DFT results

* Sr2Mg4CuAu in C2/m, 2 + 2 superlattice: BEEF-vdW (remark: doubtful: it includes the strain energy of another functional's geometry) energy of formation -0.29 eV per atom
* GaHfNiPd in F4̄3m: WC (remark: doubtful: it includes the strain energy of another functional's geometry) energy of formation -0.63 eV per atom
* tin monosulfide (SnS) in P2₁/m: evGW0@r2SCAN computed band gap 0.67 eV [experimental value: SnS (alpha-SnS, orthorhombic Pnma): band gap = 1.05 eV]
* anti-K2NiF4-type As₂Ca₄O: PBEsol energy of formation -1.76 eV per atom
* CeCoHSi in P4/nmm: PBEsol energy of formation -0.73 eV per atom
* BiSbSc₃Te in P2/m, superlattice, 1/1 stacking: vdW-DF3-opt1 (remark: doubtful: it includes the strain energy of another functional's geometry) energy of formation -1.00 eV per atom
* AuKPRb in Ama2: HSE06 energy of formation -0.49 eV per atom
* CoGaGe in Pnma: PBEsol density of states within about 0.4 eV of the Fermi level 0.594 states/eV per atom
* CrB-type GeY: optB88-vdW density of states within about 0.4 eV of the Fermi level 0.536 states/eV per atom
* MgZnSi in Pmmn, 2 + 2 superlattice: HSE06 energy of formation -0.01 eV per atom
* 1T-germanium disulfide: rVV10 computed band gap 0.48 eV [experimental value: GeS2 (phase not stated): band gap = 3.4 eV]
* Zn2SeS in P4/nmm, 4 + 4 superlattice: LDA density of states within about 0.4 eV of the Fermi level 0.261 states/eV per atom
* americium triiodide (AmI₃) in P6₃/m: r²SCAN largest spin moment on one atom 6.293 μB
* Ag₃Sn in Imm2: v2-sregTM density of states within about 0.4 eV of the Fermi level 0.286 states/eV per atom
* S₂Sb₂Te, freestanding sheet, two monolayers stacked with a 180° twist, sulfur above sulfur: rev-vdW-DF2 electron affinity 5.05 eV
* BiInSeTe in R3̄m, superlattice, 2/2 stacking: HSE06 volume 31.0 Å³ per atom
* GeMgSb₂ in I4̄2d: r²SCAN mean electron mass 0.07 electron masses
* CrMoAs4 in P-3m1, 2 + 2 superlattice: r²SCAN volume 18.2 Å³ per atom
* CdMg₂SSe₃Zn in Cm, superlattice, 1/1 stacking: HLE16 hole mass (harmonic mean over directions) 0.769 m_e
* FeMn₂Pb₃ in Cmmm: r²SCAN (remark: doubtful: it includes the strain energy of another functional's geometry) energy of formation 0.24 eV per atom
* Ag₂Au₈NbTa in P4/mmm, superlattice, 1/1 stacking: HSE06 density of states within about 0.4 eV of the Fermi level 0.374 states/eV per atom
* C₂CrMo₂N₂Ti in P3m1, superlattice, 1/1 stacking: r²SCAN volume 9.7 Å³ per atom
* Ge₂LaNi in Cmcm: HSEsol density of states within about 0.4 eV of the Fermi level 0.323 states/eV per atom
* AlCu₂GaO₄ in P2/c, superlattice, 2/2 stacking: HSE06 volume 10.5 Å³ per atom
* C11b Cr2Al in I4/mmm: r2SCAN+SOC density of states within about 0.4 eV of the Fermi level 0.714 states/eV per atom
* Co₃Nb₂Ru in R3̄m: PET-OMat-S (machine-learned potential) bulk modulus 224 GPa
* Cr2Mn3Al in P4/mmm: MS2 (remark: doubtful: it includes the strain energy of another functional's geometry) energy of formation -0.08 eV per atom
* AlNbTaW in P4/mmm, superlattice, 2/2 stacking: PET-MAD-S 1.6 (machine-learned potential) energy of formation -0.14 eV per atom
* Cu₃HfTi in P4mm, superlattice, 1/1 stacking: LDA computed band gap 0.00 eV
* IrPtAl2 in Fm-3m, 1 + 1 superlattice: PBEsol energy of formation -0.88 eV per atom
* Cr2Fe4CoRu in P-4m2, 1 + 1 superlattice: PET-OMat-S (machine-learned potential) energy of formation 0.07 eV per atom
* AlPd₂Sn in P2₁/c, superlattice, 2/2 stacking: HSE06 computed band gap 0.00 eV